cubic spinel CdCr2O4: theory against experiment

Volume
- calculated, DFT (r2SCAN): 11.4 Å³/atom
- calculated, DFT (PBEsol): 11.25 Å³/atom
- calculated, RPBE: 12.01 Å³/atom
- calculated, hybrid DFT (HSE06): 11.35 Å³/atom
- calculated, DFT (LDA): 10.79 Å³/atom
- calculated, PBE0: 11.35 Å³/atom
- calculated, rev-vdW-DF2: 11.43 Å³/atom
- calculated, MS2: 11.37 Å³/atom
- calculated, revPBE+D3: 11.48 Å³/atom
- calculated, SCAN: 11.33 Å³/atom
- calculated, LAK: 11.77 Å³/atom
- calculated, MACE-MPA-0 (machine-learned potential): 11.95 Å³/atom
- calculated, BEEF-vdW: 11.87 Å³/atom
- calculated, DFT (PBE): 11.65 Å³/atom
- expt.: 11.34 Å³/atom (diffraction)

Density
- calculated, r²SCAN+U: 5.81 g/cm³
- calculated, DFT (PBE): 5.71 g/cm³
- calculated, DFT (PBEsol): 5.887 g/cm³
- calculated, r²SCAN+rVV10: 5.89 g/cm³
- calculated, DFT (r2SCAN): 5.84 g/cm³
- expt.: 5790 kg/m³, or 5.79 g/cm³
- expt.: 5.89 g/cm³ (spinel, X-ray density)

Curie-Weiss temperature
- calculated, r²SCAN+U: 35 K
- expt.: -83 K (spinel)
- expt.: -70 K (spinel)

Electronic dielectric constant
- calculated, RPBE: 6
- calculated, HSEsol: 4.51
- calculated, r²SCAN+U and HSE06: 4.48
- calculated, HSE06+D3: 4.44
- calculated, DFT (PBEsol): 6.47
- calculated, r²SCAN+U with independent particles and G0W0's gap, on the r²SCAN+U structure: 4.64
- calculated, DFT (PBE): 6.15
- calculated, DFT (LDA): 7.02
- calculated, r²SCAN+U with independent particles and HSE06's gap, on the r²SCAN+U structure: 4.36
- calculated, HSE06 with independent particles, by independent particles on HSE06's bands: 4.16
- calculated, hybrid DFT (HSE06): 4.48
- calculated, r²SCAN+U with independent particles and r²SCAN+U's gap, on the r²SCAN+U structure: 5
- calculated, r²SCAN+U shifted to the HSE06 gap: 4.36
- calculated, BLYP: 6.06
- expt.: 4.6 (cubic spinel, single crystal, infrared reflectivity fit)

Lattice constant a
- calculated, DFT (LDA): 8.455 Å
- calculated, DFT (r2SCAN): 8.61 Å
- calculated, LAK: 8.704 Å
- calculated, B3LYP: 8.679 Å
- calculated, PBE0: 8.597 Å
- calculated, DFT (PBEsol): 8.573 Å
- calculated, vdW-DF2: 8.829 Å
- calculated, optB86b-vdW: 8.612 Å
- calculated, r²SCAN+U: 8.624 Å
- calculated, DFT (PBE): 8.673 Å
- calculated, vdW-DF3-opt2: 8.605 Å
- calculated, optB88-vdW: 8.643 Å
- calculated, rVV10: 8.704 Å
- calculated, hybrid DFT (HSE06): 8.598 Å
- expt.: 8.57 Å (spinel structure)

Highest zone-center phonon (calculated without LO-TO splitting)
- calculated, DFT (LDA): 682 cm⁻¹
- calculated, hybrid DFT (HSE06): 704 cm⁻¹
- calculated, DFT (PBEsol): 663 cm⁻¹
- calculated, HSE06+D3: 720 cm⁻¹
- calculated, DFT (PBE): 643 cm⁻¹
- calculated, r²SCAN+D4: 697 cm⁻¹
- calculated, B3LYP: 688 cm⁻¹
- calculated, r²SCAN+U: 692 cm⁻¹
- calculated, PBEsol, harmonic, on the crystal relaxed again in that: 667 cm⁻¹
- calculated, PBE0: 706 cm⁻¹
- calculated, DFT (r2SCAN): 691 cm⁻¹
- calculated, BEEF-vdW: 639 cm⁻¹
- calculated, PBE+U: 646 cm⁻¹
- calculated, PET-OMat, harmonic, on a structure that the potential relaxed and DFT didn't: 655 cm⁻¹
- expt.: 647 cm⁻¹ (cubic spinel, single crystal, 290 K, Raman scattering)